Calculated properties

Task: estimate the PBEsol+D3 result for a monoclinic NaSbS₂(001) slab (14.2 Å film).
Answer: calculated E_gap 0.73 eV
When NaSbS2 (C2/c) is measured, the optical gap is 1.73 eV (at room temperature, by diffuse reflectance, on a powder).

Q: What does optB86b-vdW give for a Fe₂Ga₃(0001) slab [P3̄m1, #164] (19.5 Å film) (remark: doubtful: it includes the strain energy of another functional's geometry)?
A: The surface energy per unit area is 1.84 J/m².

Q: What does r2SCAN meta-GGA give for Pd substituting for Ni (next to 8 Al, 4 Ir, 1 Ni and 1 Pt) in IrPtNi2Al4 [Cm] (1 in 8)?
A: The near-Fermi-level density of states (DOS, window half-width ≈ 0.4 eV) is 0.411 states/eV per atom.

Q: What does r2SCAN meta-GGA give for Pd₄BiAs₃ [Imm2, #44]?
A: The length of lattice vector a is 3.882 angstrom, the lattice constant b is 12.01 angstrom, the cell parameter along the c axis is 6.337 angstrom, the density ρ is 9.657 g/cm^3, the average distance from each atom to its closest neighbor is 2.570 angstrom and the smallest interatomic separation is 2.455 angstrom.

Q: What does DFT (PBEsol) give for a neutral Mg vacancy (next to 2 Ag, 5 La, 4 Mg and 1 Rh) in Mg4La2RhAg [Amm2] (32-atom cell)?
A: The near-Fermi-level density of states (DOS, window half-width ≈ 0.4 eV) is 0.655 states/eV per atom.

Task: estimate the r2SCAN meta-GGA result for a Sn-for-In substitution in NaAgIn₂Te₄ [I4̄2m, #121] (1 in 10) (remark: doubtful: the k-mesh, or the interpolation on it, may be too coarse).
Answer: total spin magnetic moment of the cell 0.250 μB and largest on-site spin moment 0.036 μB

Task: estimate the r2SCAN+rVV10 result for an Al-for-Ga substitution in Hf₄AuGaN₂ [P6̄m2, #187] (1 in 4).
Answer: energy of substitution 0.28 eV

Task: estimate the r2SCAN meta-GGA result for a neutral Sb-on-P antisite in In3PSb2 [P-3m1] (24-atom cell).
Answer: average outward displacement of the defect's nearest neighbors 0.147 angstrom and max. displacement of host atoms 0.147 angstrom

Q: What does r2SCAN meta-GGA give for a neutral Ga vacancy in AgGa₂Al₅ [C2/m, #12] (32-atom cell, from the pure elements)?
A: The formation enthalpy is 0.47 eV.

Q: What does r2SCAN-L give for La₂SbSe [P4/mmm, #123]?
A: The near-Fermi-level density of states (DOS, window half-width ≈ 0.4 eV) is 0.471 states/eV per atom.

Q: What does DFT-LDA give for the (11-20) surface of Mg4IrPtSi2 [P-6m2] (10.5 Å film) (remark: doubtful: it includes the strain energy of another functional's geometry)?
A: The surface energy per unit area is 1.54 J/m².

Task: estimate the PET-OMat-S (machine-learned potential) result for CaYNi₂As₂ [P3̄m1, #164].
Answer: Voigt–Reuss–Hill shear modulus 41.52 GPa, isotropic Young's modulus in the Voigt–Reuss–Hill (VRH) scheme 107.2 GPa, stiffness matrix element C11 171.8 GPa, stiffness matrix element C12 91.24 GPa, stiffness matrix element C13 41.64 GPa and stiffness matrix element C33 113.2 GPa

Q: What does r2SCAN meta-GGA give for Ba₂SrReO₆ [C2/m, #12]?
A: The near-Fermi-level density of states (DOS, window half-width ≈ 0.2 eV) is 0.557 states/eV per atom.

Q: What does optB88-vdW give for a Na-for-Ca substitution in Ca₂MoO₅ [C2, #5] (1 in 8)?
A: The total spin magnetic moment of the cell is 1 μB and the largest on-site spin moment is 0.548 μB.

Task: estimate the rev-vdW-DF2 result for a Bi-for-Te substitution in ordered SnS₁.₅Te₀.₅ [P3m1, #156] (1 in 4).
Answer: near-Fermi-level density of states (DOS, window half-width ≈ 0.4 eV) 0.303 states/eV per atom

Q: What does HSE06 hybrid DFT give for scheelite-type RbO₄I?
A: The length of lattice vector a is 6.003 angstrom, the cell parameter along the c axis is 13.13 angstrom, the density ρ is 3.878 g/cm^3, the average distance from each atom to its closest neighbor is 1.961 angstrom and the smallest interatomic separation is 1.760 angstrom.
In experiments on RbO4I (I41/a), a = 5.87, c = 12.94 Å (scheelite type) and the density is 3.918 g/cm³ (tetragonal, given as specific gravity).

Task: estimate the DFT (PBEsol) result for a Br-for-Te substitution in NaCl-type GaTe (1 in 27).
Answer: energy of substitution -0.38 eV

Task: estimate the r2SCAN+SOC result for a neutral Cu vacancy (site 5 of 5) in Pt₂NiAgCu₈ [P2/m, #10] (24-atom cell, from the pure elements) (remark: doubtful: it includes the strain energy of another functional's geometry).
Answer: formation enthalpy 1.43 eV

Q: What does r2SCAN+D4 give for a neutral O vacancy (4-fold site) in SrCO₃ [Imm2, #44] (30-atom cell, from the pure elements)?
A: The formation enthalpy is 4.84 eV.

Q: What does r2SCAN meta-GGA give for Ag substituting for Ir in Ir4Cu [I4/m] (6.25% Ag)?
A: The near-Fermi-level density of states (DOS, window half-width ≈ 0.4 eV) is 0.862 states/eV per atom.

Task: estimate the HSE06 hybrid DFT result for a Sn(110) slab [Pa3̄, #205] (4.2 Å film).
Answer: calculated E_gap 0.00 eV
Experimentally, bulk Sn (α, Fd-3m) has a band gap of 0.0 eV (300 K).

Q: What does DFT (PBEsol) give for ordered Mg₀.₂Hg₀.₈O [I4/m, #87]?
A: The near-Fermi-level density of states (DOS, window half-width ≈ 0.4 eV) is 0.240 states/eV per atom.

Q: What does DFT (PBEsol) give for a Sn-for-Bi substitution in SrBi₂S₄ [R3̄m, #166] (1 in 8)?
A: The total spin magnetic moment of the cell is 0.976 μB and the largest on-site spin moment is 0.312 μB.

Q: What does r2SCAN meta-GGA give for a neutral Sn self-interstitial in Cd₂SnSi₂O₈ [C2/m, #12] (26-atom cell, from the pure elements) (remark: doubtful: two programs disagree under PBEsol)?
A: The formation enthalpy is 0.27 eV.